RuNbO4 [Cmmm] (+1.6% uniaxial strain along [100]) was studied in MACE-MPA-0 (machine-learned potential), where its E(ε) − E(0) equals 2.300 meV/atom and its axial stress under uniaxial loading (tensile positive) equals 3.912 GPa.
LaLuAl₂O₆ [I4̄2m] (pressure: 12 GPa) was studied in WC, where its computed bandgap equals 3.80 eV.
Within CHGNet 0.3.0 (machine-learned potential), MoPt2 [Immm] is found to have a volume of 15.5 Å^3/atom. Experiment gives it a volume of 14.77 Å³/atom (diffraction).
Within vdW-DF-cx, Au4Ag5Sn3 [P3m1] is found to have a volume of 19.1 Å^3/atom.
Within PBE+U, TlCrV₂O₈ [P2₁/m] is found to have an E_form of -2.01 eV atom⁻¹.
Within PBEsol, aluminium tantalate [P4̄m2] (pressure: 4.5 GPa) is found to have an a-axis length of 3.369 Å, a unit-cell parameter c of 5.051 Å, a density of 7.878 g cm⁻³, an average distance from each atom to its closest neighbor of 1.905 Å and a mean Al-site bond distance (CN = 8) of 2.124 Å. When AlTaO4 (alumotantite, Pbcn) at ambient pressure is measured, the density is 7.47 g/cm³.
Within WC, a sheet of TiSnTaSe6 (on the lattice of TiSnTaS6) is found to have a density of electronic states g(E) within roughly 0.2 eV on either side of the Fermi level of 0.247 states/eV per atom.
Within LDA, tellurium-I (ε_biax = -1.5% in the (112̄0) plane) is found to have a volume of 31.6 Å^3/atom. In experiments on unstrained Te (P3121), the volume is 33.99 Å³/atom (diffraction).
Within revPBE+D3(BJ), ordered Ba₀.₇₅Sr₀.₂₅Te [Pm3̄m] is found to have a computed bandgap of 1.64 eV.
Within PBE, rock-salt ScAs [Fm-3m] (-2% biaxial strain in the (001) plane) is found to have a volume of 20.0 Å^3/atom. When unstrained ScAs (Fm-3m) is measured, the volume is 20.39 Å³/atom (diffraction).
Fe₃NiO₄ [Pmmm] (ε_biax = +1% in the (001) plane) was studied in LDA (remark: doubtful), where its net magnetic moment μ equals 1.72 Bohr magnetons per atom.
Within PBE, Ruddlesden–Popper SRO327 [I4/mmm] (ε_biax = -2.25% in the (100) plane) is found to have a unit-cell parameter c of 20.01 Å, a density of 6.122 g cm⁻³, an average distance from each atom to its closest neighbor of 2.101 Å, a shortest bond length from O to its first coordination sphere of 1.941 Å, a longest O–X distance (X = first-shell neighbor) of 2.015 Å and a strain perpendicular to the (100) plane of 1.452 %. As measured, unstrained Sr3Ru2O7 (Sr3Ti2O7 type, I4/mmm) has a = 3.89, c = 20.552 Å.
ordered Sr₀.₅Ba₀.₅TiO₃ [P4/mmm] was studied in r2SCAN (remark: doubtful: it includes the strain energy of another functional's geometry), where its E_form equals -3.47 eV atom⁻¹.
Within r2SCAN, Ge3SiO8 [Cmmm] (+1.5% biaxial strain in the (100) plane) is found to have a reciprocal of the direction-averaged inverse hole effective mass of 1.310 m_e, an E(ε) − E(0) of 8.146 meV/atom and a direction-averaged in-plane stress σ_ip (positive for tension) of 10.03 GPa.
W4S5Se3 [Pm] (+0.5% biaxial strain in the (001) plane) was studied in PBE+D3(BJ) (remark: doubtful), where its electron band mass equals 0.43 m_e.
Within MACE-MPA-0 (machine-learned potential), B20 ruthenium monosilicide (remark: without LO-TO splitting) is found to have a highest phonon wavenumber at q = 0 (without LO–TO splitting) of 418 1/cm.